gamma-titanium aluminide (space group P4/mmm) by LDA (VWN) → theoretical energy gap 0.00 eV [expt.: TiAl (phase not stated): band gap = 0 eV (metallic, no gap)]
GaS (space group R-3m) by r2SCAN+rVV10 → theoretical energy gap 1.93 eV [expt.: GaS (3-layer polytype, R-3m): band gap = 2.55 eV (film, room-temperature photoluminescence)]
TiCdCl6, ultrathin sheet by HSE03 → theoretical energy gap 3.16 eV
lead metasilicate (PbSiO3) (space group Pm-3m) by PW91 → theoretical energy gap 1.51 eV
LuScNi2Sb2 (space group R3m) by r2SCAN meta-GGA → theoretical energy gap 0.32 eV
Cs3BrI2 (space group Cmmm) by PBE+D3(BJ) → theoretical energy gap 4.03 eV
rhombohedral bismuth selenide, ultrathin sheet, 1 layer by HSE06@PBE → theoretical energy gap 1.43 eV [expt.: Bi2Se3 (tetradymite-type, 6 quintuple layers, R-3m): optical gap = 0.5 eV (few layers, film, 6 layers, optical absorption)]
ordered Sn0.5Si0.5O2 (space group I-4), (100) face, 5.3 Å film by GLLB-SC → theoretical energy gap 5.27 eV